* Ta10Ge5Si (F222): r²SCAN unit cell dimension a 9.344 Å, length of lattice vector b 9.348 Å, cell length c 12.01 Å
* A15 Nb3Ge, substitutional tin on the germanium site, 1 of 8 replaced: r²SCAN unit cell dimension a 5.167 Å, mean distance between the dopant and its 12 nearest neighbours 2.953 Å, volume change per atom 1.184 %
* MnCo4 (P-1): PBEsol unit cell dimension a 2.423 Å, length of lattice vector b 3.936 Å, cell length c 6.043 Å, ρ_calc 8.963 g/cm³, mean nearest-neighbour distance 2.382 Å, avg. distance from Co to its 8 NNs 2.412 Å
* Al2CoFe4 (R-3m, No. 166): PBEsol unit cell dimension a 3.961 Å, cell length c 17.30 Å, ρ_calc 7.123 g/cm³, mean nearest-neighbour distance 2.391 Å, smallest interatomic separation 2.320 Å
* β-Cr2N, substitutional copper on the chromium site, 1 of 18 replaced: r²SCAN unit cell dimension a 4.730 Å, cell length c 4.419 Å, mean distance between the dopant and its 3 nearest neighbours 2.050 Å, volume change per atom 0.361 %
* Pt5LaSb (P-1, No. 2): r²SCAN unit cell dimension a 5.403 Å, length of lattice vector b 5.404 Å, cell length c 10.87 Å
* Ba2Ag4SnAs3 (P-4m2): r²SCAN unit cell dimension a 4.595 Å, cell length c 11.48 Å, ρ_calc 7.191 g/cm³, mean nearest-neighbour distance 2.849 Å, avg. distance from Sn to its 4 NNs 2.809 Å
* VBaO3Cl (Pnma, No. 62), substitutional sulfur on the oxygen site (2-fold site), 1 of 24 replaced: HSE06 unit cell dimension a 10.57 Å, length of lattice vector b 5.249 Å, cell length c 7.610 Å, mean distance between the dopant and the closest atom 2.037 Å, volume change per atom 2.283 %
* BiY2O2 (I4/mmm, No. 139): PBEsol unit cell dimension a 3.836 Å, cell length c 13.34 Å [experiment: a = 3.872, c = 13.235 Å (ThCr2Si2 type, polycrystal, nominal O content x = 1.4, reductive, powder XRD Rietveld)]
* BC8 Si, magnesium at a substitutional site, 1 of 64 replaced: r²SCAN unit cell dimension a 6.656 Å, mean distance between the dopant and its 4 nearest neighbours 2.621 Å, volume change per atom 0.408 %
* In8Cd (I4/mmm, No. 139): PBEsol unit cell dimension a 9.921 Å, cell length c 4.526 Å, ρ_calc 7.686 g/cm³, mean nearest-neighbour distance 3.229 Å, avg. distance from In to its 12 NNs 3.276 Å
* ordered Sn0.5Si1.5GeC (Pm, No. 6), substitutional niobium on the tin site (site 1 of 2), 1 of 4 replaced: r²SCAN unit cell dimension a 6.255 Å, length of lattice vector b 3.590 Å, cell length c 12.01 Å, mean distance between the dopant and its 3 nearest neighbours 2.128 Å, volume change per atom -0.692 %
* TaSi2 (P3212, No. 153), substitutional molybdenum on the tantalum site, 1 of 9 replaced: r²SCAN unit cell dimension a 4.760 Å, cell length c 6.548 Å, mean distance between the dopant and its 10 nearest neighbours 2.670 Å, volume change per atom -0.826 %
* InAl2As3 (P1), Ge substituting for In (site 2 of 2), 1 in 4: r²SCAN unit cell dimension a 4.083 Å, length of lattice vector b 7.159 Å, cell length c 10.82 Å, mean distance between the dopant and its 4 nearest neighbours 2.530 Å, volume change per atom -1.047 %
* MgZr6N (P-1), Nb substituting for Zr (14-fold site), 1 in 18: r²SCAN unit cell dimension a 5.271 Å, length of lattice vector b 5.843 Å, cell length c 5.906 Å, mean distance between the dopant and the closest atom 2.165 Å, volume change per atom -0.929 %
* MgZnO2 (Cmmm): r²SCAN unit cell dimension a 4.233 Å, length of lattice vector b 12.74 Å, cell length c 4.232 Å
* Ni2HfSi2 (I4/mmm, No. 139), substitutional ruthenium on the hafnium site, 1 of 5 replaced: r²SCAN unit cell dimension a 3.647 Å, cell length c 9.847 Å, mean distance between the dopant and its 16 nearest neighbours 2.934 Å, volume change per atom -1.842 %
* B2 AlPd (Pm-3m, No. 221), substitutional germanium on the aluminum site, 1 of 16 replaced: r²SCAN unit cell dimension a 3.055 Å, mean distance between the dopant and its 8 nearest neighbours 2.660 Å, volume change per atom 0.359 %
* Ga4N2PSb (Pmm2, No. 25): r²SCAN unit cell dimension a 3.629 Å, length of lattice vector b 3.683 Å, cell length c 10.17 Å
* ordered Ga1.5Al0.5NP (R3m, No. 160), substitutional carbon on the nitrogen site (next to 4 Ga), C doping level: 25%: r²SCAN unit cell dimension a 3.490 Å, cell length c 35.46 Å, mean distance between the dopant and its 4 nearest neighbours 2.046 Å, volume change per atom 0.116 %
* MgZrO3 (R-3): HSE06 unit cell dimension a 5.328 Å, cell length c 14.11 Å, ρ_calc 4.696 g/cm³, mean nearest-neighbour distance 2.037 Å, smallest interatomic separation 2.023 Å
* Ti6C3N2 (C2/m, No. 12), substitutional chlorine on the carbon site (site 1 of 2), 1 of 9 replaced: r²SCAN unit cell dimension a 5.290 Å, length of lattice vector b 9.255 Å, cell length c 5.264 Å, mean distance between the dopant and its 6 nearest neighbours 2.369 Å, volume change per atom 2.523 %
* AgPdLa2Sb4 (P-4m2, No. 115), substitutional lithium on the palladium site, 1 of 4 replaced: r²SCAN unit cell dimension a 4.425 Å, cell length c 10.76 Å, mean distance between the dopant and its 4 nearest neighbours 2.833 Å, volume change per atom 0.434 %
* InZn2PN4 (Pmn21, No. 31): PBEsol unit cell dimension a 6.375 Å, length of lattice vector b 5.501 Å, cell length c 5.226 Å, ρ_calc 6.027 g/cm³, mean nearest-neighbour distance 1.809 Å, avg. distance from P to its 4 NNs 1.664 Å
* C54 TiGe2 (Fddd, No. 70): r²SCAN unit cell dimension a 5.044 Å, length of lattice vector b 8.623 Å, cell length c 8.736 Å, ρ_calc 6.752 g/cm³, mean nearest-neighbour distance 2.618 Å, smallest interatomic separation 2.618 Å [experiment: a = 8.618, b = 5.037, c = 8.796 Å (powder XRD, on the paper's own axes), density 6.69 g/cm³ (TiSi2 type, X-ray)]
* TaW2S6 (Cm): r2SCAN+D3(BJ) unit cell dimension a 12.29 Å, length of lattice vector b 3.228 Å, cell length c 9.612 Å, ρ_calc 7.477 g/cm³, mean nearest-neighbour distance 2.410 Å, cell angle beta (conventional cell) 120.3 deg
* trirutile Bi2MgO6, substitutional fluorine on the oxygen site (site 1 of 2), 1 of 24 replaced: r²SCAN unit cell dimension a 4.852 Å, cell length c 9.862 Å, mean distance between the dopant and its 3 nearest neighbours 2.245 Å, volume change per atom 1.401 %
* ordered Sn0.25Ge0.5Si0.25Se2 (P2, No. 3), substitutional antimony on the selenium site (next to 1 Si and 1 Sn), 1 of 16 replaced: HSE06 unit cell dimension a 5.999 Å, length of lattice vector b 9.809 Å, cell length c 6.051 Å, mean distance between the dopant and its 2 nearest neighbours 2.691 Å, volume change per atom 1.064 %
* SrTe2 (I4/mcm, No. 140): HSE06 unit cell dimension a 7.033 Å, cell length c 8.469 Å, ρ_calc 5.436 g/cm³, mean nearest-neighbour distance 2.997 Å, smallest interatomic separation 2.773 Å
* CdCN2 (R-3m, No. 166), substitutional zirconium on the cadmium site, 1 of 8 replaced: r²SCAN unit cell dimension a 3.517 Å, cell length c 14.79 Å, mean distance between the dopant and its 6 nearest neighbours 2.245 Å, volume change per atom -0.117 %
* ordered Si0.25Ge8.75C (R3m, No. 160): r²SCAN unit cell dimension a 7.757 Å, cell length c 47.48 Å
* Al8Cu3Co4Ir (Pmm2, No. 25): PBEsol unit cell dimension a 2.887 Å, length of lattice vector b 5.769 Å, cell length c 11.65 Å